DFT results

Formula & Symmetry & experiment & Functional & Cell volume per atom [Å3/atom] \\
\hline
FeTa2S6 & P-31m & - & r²SCAN & 19.3 \\
TiTbSi & P4/nmm, No. 129 & volume = 20.44 Å³/atom (diffraction) & r²SCAN & 20.8 \\
6H-perovskite Ru₂CaBa₃O₉ & - & volume = 14.64 Å³/atom (diffraction) & r²SCAN & 14.7 \\
Fe₅ZrSi₃ & P6₃/m, No. 176 & - & r²SCAN & 13.0 \\
CaSb4Te7 & P-3m1 & - & r²SCAN+rVV10 & 32.9 \\
Ru₃V & P6₃/mmc, No. 194 & - & r²SCAN & 13.4 \\
ZrBaTe₃ & Pnma, No. 62 & - & r²SCAN+rVV10 & 33.5 \\
V₃C & C222₁, No. 20 & - & r²SCAN & 11.6 \\
Al₆Ni₅ & Immm, No. 71 & - & r²SCAN & 12.5 \\
Pd8PbH4 & I4/mmm & - & r²SCAN & 11.7 \\
Fe₁₁Si₅ & Pm-3m, No. 221 & - & OFR2 & 10.4 \\
Hf4O & Cmce & - & r²SCAN & 18.2 \\
Pd₂ScSi₂ & I4/mmm, No. 139 & - & r²SCAN & 16.0 \\
Sb₂Se₂S & R-3m, No. 166 & - & rVV10 & 27.2 \\
AgLi₃Se₂ & Ibam, No. 72 & - & r²SCAN & 19.8 \\
Cu₇Zr₂ & C2/m, No. 12 & - & r²SCAN & 13.8 \\